monoclinic Sn2Mg2S3Se (space group Cm) / DFT (PBEsol) / volume 21.5 Å³ per atom
dhcp aluminum (space group P63/mmc) / DFT (PBEsol) / volume 16.3 Å³ per atom; vs measured: Al (Fm-3m): volume 16.41 Å³/atom (diffraction)
tetragonal aluminum niobate (space group P-4m2) / DFT (PBEsol) / volume 9.7 Å³ per atom
InGa5N6 (space group Cm), -1% biaxial strain in the (001) plane / GFN1-xTB (tight binding) / volume 13.4 Å³ per atom
tetragonal HfAl2BaO6 (space group I-42m) / SevenNet-0 (machine-learned potential) / volume 11.0 Å³ per atom
monoclinic PtTaS4 (space group P2/m), at 1 GPa / optB88-vdW / volume 19.7 Å³ per atom
orthorhombic In4CuAg3 (space group Pmm2), +1.5% biaxial strain in the (001) plane / r2SCAN meta-GGA / volume 20.4 Å³ per atom
NaLiTiMoO6 (space group R3) / PET-MAD-S 1.6+D3(BJ) (machine-learned potential) / volume 10.7 Å³ per atom
HfRuPtSi2 (space group I-4m2) / DFT (PBE) / volume 15.6 Å³ per atom
hexagonal SnHgNi2 (space group P6mm) / PET-OMat-S (machine-learned potential) / volume 17.6 Å³ per atom
LiBiSe2 (space group R-3m) / DFT (PBE) / volume 24.6 Å³ per atom
monoclinic ordered TiSi0.5Ge0.5 (space group C2/m), +1% biaxial strain in the (001) plane / r2SCAN meta-GGA / volume 15.5 Å³ per atom